First-principles data

Formula	Symmetry	Case	measured	Method	Remark	Result
Ag₂GeSTe₂	Cmc2₁, no. 36	-	-	PET-OMat-S (machine-learned potential)	-	bulk modulus K 40 GPa
C₂Co₄CuFeSc₂	I4/mmm, no. 139	8 GPa	-	HSE06 hybrid DFT	-	density of states within about 0.2 eV of the Fermi energy 0.371 states/eV per atom
FrSe₂Y	R3̄m, no. 166	-	-	r2SCAN meta-GGA	-	calculated density 5.832 g/cm^3; ⟨dNN⟩ 3.093 Å; lattice constant a 4.259 Å; c lattice constant 25.56 Å; mean bond length between the Y site and its 6 nearest neighbours 2.903 Å
FHg	I4/mmm, no. 139	2 GPa	FHg (I4/mmm) at ambient pressure: volume = 18.25 Å³/atom (diffraction)	DFT-LDA	doubtful: it relaxed to a cell whose proportions differ from the given one's by over 8%	atomic volume 15.7 A^3/atom
BSe	P6₃mc, no. 186	-	-	HSE06 hybrid DFT	-	calculated band-gap energy 0.00 eV
Lu₄O₉Sr₃	R3, no. 146	-	-	HSE06 hybrid DFT	-	atomic volume 15.4 A^3/atom
As₂BeMgP₂Pb₂	P1, no. 1	-	-	DFT (PBEsol)	-	bulk modulus K 56 GPa
rock-salt OZn	-	[111] axis strained by -1.5%, remaining dimensions unchanged	OZn (P63mc): highest zone-centre phonon = 552 cm⁻¹ (the silent B1 mode, at 10 K, by inelastic neutron scattering, on a single crystal)	PBEsol+D4	without LO-TO splitting	highest phonon wavenumber at q = 0 (without LO–TO splitting) 259 cm-1
Al₂GaV₃Zn₆	C2/m, no. 12	ε_biax = -2.25% in the (001) plane	-	r2SCAN meta-GGA	-	d_max from Al to its first coordination shell 2.697 Å; strain component in the direction normal to (001) 1.207 %
Nb₂Te₆Zr	P3̄1m, no. 162	-	-	HISS	-	density of states within about 0.2 eV of the Fermi energy 0.504 states/eV per atom
SbS2	C2/m	+1% biaxial strain in the (001) plane, other dimensions held	-	r2SCAN+rVV10+SOC	-	energy difference ΔE with respect to the unstrained lattice 1.451 meV/atom; average in-plane stress (tensile positive) 0.971 GPa
AlCoMn₂	F4̄3m, no. 216	biaxially strained by +3% in the (110) plane, cell otherwise fixed	-	DFT (PBEsol)	doubtful; without LO-TO splitting	highest phonon wavenumber at q = 0 (without LO–TO splitting) 362 cm-1
CuAuCdSiTe4	I-4	-	-	r2SCAN meta-GGA	-	atomic volume 29.4 A^3/atom
rock-salt InSe	-	-	InSe (gamma (layered), R3m): highest zone-centre phonon = 227 cm⁻¹ (Raman)	DFT (PBEsol)	without LO-TO splitting	highest phonon wavenumber at q = 0 (without LO–TO splitting) 100 cm-1
Cs2SeF2Cl4	I4/mmm	+1.5% uniaxial strain along [110]	-	r2SCAN meta-GGA	without LO-TO splitting	highest phonon wavenumber at q = 0 (without LO–TO splitting) 451 cm-1
PdAl2	P-62m	-	-	DFT-LDA	-	density of states within about 0.2 eV of the Fermi energy 0.333 states/eV per atom; total energy with respect to the Fm3̄m structure 29.58 meV/atom